DFT results

Compound & Space group & Case & Functional & Remark & Highest zone-center phonon frequency [cm⁻¹] & measured \\
\hline
As1 In4 Sb3 & P3m1 & - & PBEsol & without LO-TO splitting & 203 & - \\
Al7 As1 In1 N5 P2 & Pm & uniaxially strained by +2% along [010] & PBEsol & without LO-TO splitting & 712 & - \\
P1 Pd2 & Fm-3m & same cell size and shape as Cu2P & r2SCAN & without LO-TO splitting & 360 & - \\
GaBP2 & P3m1 & +2% uniaxial strain along [1-100] & r2SCAN & without LO-TO splitting & 712 & - \\
Cd3 Mg1 S4 & P-43m & -2.4% (001) biaxial strain & rev-vdW-DF2 & without LO-TO splitting & 347 & - \\
Cd1 Ta1 Ti2 & Fm-3m & - & MACE-MPA-0 (machine-learned potential) & without LO-TO splitting & 199 & - \\
6H-carborundum & P63mc & - & r2SCAN & without LO-TO splitting & 954 & SiC (3C (zinc blende), F-43m): highest zone-centre phonon 797.5 cm⁻¹ (292 K, FTIR reflectance) \\
trinickel boride & R-3c & - & PBEsol & without LO-TO splitting & 695 & - \\
Al3 Ni1 Ru2 & P-3m1 & +1.5% (0001) biaxial strain & PBEsol & without LO-TO splitting & 369 & - \\
C2 Cs2 Mg1 O6 & R-3m & - & MACE-MPA-0 (machine-learned potential) & without LO-TO splitting & 1357 & - \\
TaZnGaAl & I-4m2 & - & MACE-MPA-0 (machine-learned potential) & without LO-TO splitting & 348 & - \\
Ag3AsSe4 & P-43m & -1.6% biaxial strain in the (111) plane & HSE06 & without LO-TO splitting & 269 & - \\
K2VI3F & Immm & - & PBEsol & without LO-TO splitting & 339 & - \\
In4 P3 Sb1 & Amm2 & -0.75% (100) biaxial strain & SOGGA & without LO-TO splitting & 313 & - \\
O6 Os1 Sr2 & P-3 & - & SevenNet-l3i5+D3(BJ) (machine-learned potential) & without LO-TO splitting & 758 & - \\
H4 Rb4 S3 Te1 & Cm & - & PBEsol & without LO-TO splitting & 3956 & - \\